First-principles data

## orthorhombic Pt3Tl2Se4 (Cmmm, #65)
r²SCAN+rVV10 results
bulk modulus: 76 GPa

## monoclinic Ni2VHf3Si4 (Cm, #8)
r2SCAN results
bulk modulus: 161 GPa

## rhombohedral Cr3P3N8 (R-3m, #166)
PBE results
bulk modulus: 269 GPa

## hexagonal W3Ta2N4 (P6_3/mmc, #194)
r2SCAN results
bulk modulus: 370 GPa

## C40 VSi2 (P6_222, #180)
PBE results
bulk modulus: 175 GPa
observed: bulk modulus 167.2 GPa (single crystal, Hill average of measured single-crystal elastic constants)

## rhombohedral VAuS2 (R-3m, #166), no spin
r2SCAN results
bulk modulus: 106 GPa

## cubic Co2TiSc (Fm-3m, #225)
r2SCAN results
bulk modulus: 129 GPa

## LuNi5 (P6/mmm)
r2SCAN results
bulk modulus: 173 GPa

## monoclinic Th2Se3S (P2_1, #4)
r²SCAN+rVV10 results
bulk modulus: 49 GPa

## orthorhombic ZnNiY (Pnma, #62)
PBE results
bulk modulus: 87 GPa

## A15 V3Sb
r2SCAN results
bulk modulus: 188 GPa

## Ta3B4 (Immm)
PBE results
bulk modulus: 296 GPa

## tetragonal Co2LuSi2 (I4/mmm, #139)
PBE results
bulk modulus: 154 GPa

## Nb2CoRhB2 (Pmc21)
r2SCAN results
bulk modulus: 263 GPa

## tetragonal Ti2CN (I4_1/amd, #141), no spin
r2SCAN results
bulk modulus: 281 GPa

## orthorhombic Mg3Yb2CaSi3 (Amm2, #38)
r2SCAN results
bulk modulus: 57 GPa